SrAgF4 in I4/mcm | DFT (r2SCAN) | largest atomic magnetic moment 0.58 μ_B | net magnetization 0.00 T | energy of the lowest non-ferromagnetic order relative to the ferromagnetic state -3 meV per magnetic atom
MnCoRhSb in F-43m | DFT (r2SCAN) | largest atomic magnetic moment 3.88 μ_B | net magnetization 1.19 T | modulus of the electron spin polarization P(EF) 100 % | energy of the lowest non-ferromagnetic order relative to the ferromagnetic state 127 meV per magnetic atom; vs lab value: MnCoRhSb (alloy, F-43m): saturation moment per atom = 1.375 μB (5 K, SQUID magnetometry)
YFe6Ge6 in P6/mmm | DFT (r2SCAN) | largest atomic magnetic moment 2.56 μ_B | net magnetization 0.00 T | modulus of the electron spin polarization P(EF) 0.0 % | energy of the lowest non-ferromagnetic order relative to the ferromagnetic state -19 meV per magnetic atom; vs lab value: YFe6Ge6 (Cmcm): ordered moment = 1.88 μB (for Fe, 2 K, neutron powder diffraction)
Ba4CaTl2Sb in I4/mcm | r2SCAN+rVV10 | largest atomic magnetic moment 0.14 μ_B | net magnetization 0.04 T | modulus of the electron spin polarization P(EF) 99 % | energy of the lowest non-ferromagnetic order relative to the ferromagnetic state 61.4 meV per magnetic atom
La2VTcO6 in P2_1/c | DFT (r2SCAN) | largest atomic magnetic moment 1.78 μ_B | net magnetization 0.00 T | energy of the lowest non-ferromagnetic order relative to the ferromagnetic state -209 meV per magnetic atom
Li5Ni2F12 in C2 | r2SCAN+U (remark: the magnetic order is undecided) | largest atomic magnetic moment 0.92 μ_B | net magnetization 0.07 T | energy of the lowest non-ferromagnetic order relative to the ferromagnetic state 0.0 meV per magnetic atom
KPbNbTcO6 in P4mm | r2SCAN+rVV10 | largest atomic magnetic moment 1.46 μ_B | net magnetization 0.00 T | energy of the lowest non-ferromagnetic order relative to the ferromagnetic state -351 meV per magnetic atom
BeCoO2 in I-42d | DFT (r2SCAN) | largest atomic magnetic moment 2.31 μ_B | net magnetization 0.00 T | energy of the lowest non-ferromagnetic order relative to the ferromagnetic state -105 meV per magnetic atom
VP2O7 in P2_1 | r2SCAN+U (remark: the magnetic order is undecided) | largest atomic magnetic moment 0.82 μ_B | net magnetization 0.09 T | energy of the lowest non-ferromagnetic order relative to the ferromagnetic state 0.0 meV per magnetic atom
MnF in R-3m | hybrid DFT (HSE06) | largest atomic magnetic moment 4.10 μ_B | net magnetization 0.00 T | energy of the lowest non-ferromagnetic order relative to the ferromagnetic state -196 meV per magnetic atom
MnInSn in P4/nmm | DFT (r2SCAN) | largest atomic magnetic moment 3.89 μ_B | net magnetization 0.00 T | modulus of the electron spin polarization P(EF) 0.0 % | energy of the lowest non-ferromagnetic order relative to the ferromagnetic state -18 meV per magnetic atom
VWC2 in P6_3/mmc | DFT (r2SCAN) | largest atomic magnetic moment 0.80 μ_B | net magnetization 0.30 T | modulus of the electron spin polarization P(EF) 89 % | energy of the lowest non-ferromagnetic order relative to the ferromagnetic state 13 meV per magnetic atom